Computed values

tetragonal Rb$_2$ZnCl$_2$Br$_2$ (space group I4/mmm, No. 139); DFT-LDA; elastic constant C$_{13}$: 15.28 GPa; elastic constant C$_{33}$: 50.25 GPa; elastic constant C$_{44}$: 1.86 GPa; Hill-averaged Poisson ratio: 0.368; longitudinal wave velocity of the polycrystalline aggregate: 3.098 km/s; transverse elastic wave velocity in the polycrystal: 1.415 km/s
SnHgS2 (space group P3m1); DFT (PBEsol) (remark: doubtful: the cell is unstable against strain in DFT); elastic constant C$_{11}$: 78.73 GPa; elastic constant C$_{12}$: 23.37 GPa; elastic constant C$_{13}$: 4.67 GPa; elastic constant C$_{33}$: 14.88 GPa; elastic constant C$_{44}$: -3.06 GPa
tetragonal cesium potassium manganese oxide CsK$_2$MnO$_4$ (space group I$\bar{4}$2m, No. 121); DFT (PBEsol); net spin moment: 0.2 μB/atom
trigonal NbMoCN (space group P3m1, No. 156); DFT (PBEsol); ΔE$_f$: -0.5 eV atom⁻¹
anorpiment (As2S3) (space group P-1); r2SCAN+D3(BJ); lattice parameter along the a axis: 5.752 Å; lattice constant b: 8.807 Å; cell length c: 10.28 Å; mass per unit volume: 3.319 g/cm3; mean nearest-neighbour distance: 2.260 Å; shortest bond length from As to its first coordination sphere: 2.253 Å [expt.: a = 5.758, b = 8.717, c = 10.268 Å (single crystal, single-crystal X-ray diffraction, on the paper's own axes); As2S3 (phase not stated): density = 3.43 g/cm³ (300 K)]
trigonal tantalum titanium carbide TaTi$_5$C$_4$ (space group P3m1, No. 156); HSE12s; net spin moment: 0.1 μB/atom
B2 VRu, external pressure of 8 GPa; HSE06 hybrid DFT; volume: 13 Å^3/atom [expt.: VRu (Pm-3m) at ambient pressure: volume = 13.50 Å³/atom (diffraction)]
hexagonal Mg$_3$PN$_3$ (space group P6$_3$/mmc, No. 194), with the lattice vectors of Mg$_3$BN$_3$; DFT (PBEsol); elastic constant C$_{44}$: 86.30 GPa; Hill-averaged Poisson ratio: 0.345; longitudinal wave velocity of the polycrystalline aggregate: 7.979 km/s; transverse elastic wave velocity in the polycrystal: 3.879 km/s; θ$_D$^el: 560.8 K
triclinic HfTiSn$_2$Se$_2$Te$_6$ (space group P1, No. 1); r2SCAN+D3(BJ)-ATM; theoretical energy gap: 0.0 eV
hexagonal Ag-Cu-In compound AgCuIn (space group P$\bar{6}$m2, No. 187); r2SCAN+rVV10; theoretical energy gap: 0.0 eV
V12Cr2SiGe (space group Fm-3); r2SCAN meta-GGA; ΔE$_f$: -0.2 eV atom⁻¹
triclinic C$_{10}$H$_8$BrNO$_2$S (space group P$\bar{1}$, No. 2); r2SCAN+D3(BJ); CBM effective mass: 1.63 m_0